We ran r2SCAN on periclase (MgO) (+3% equibiaxial strain in (111), other strain components zero) (remark: without LO-TO splitting) and found that its highest-frequency Γ mode without LO–TO splitting is 343 cm^-1. Experiment gives unstrained MgO (rocksalt, Fm-3m) a highest zone-centre phonon of 396.5 cm⁻¹ (single crystal, 295 K, infrared reflectance).
When HfSi2GeO8 (Cm) is calculated with SevenNet-0 (machine-learned potential) (remark: without LO-TO splitting), the highest-frequency Γ mode without LO–TO splitting is 935 cm^-1.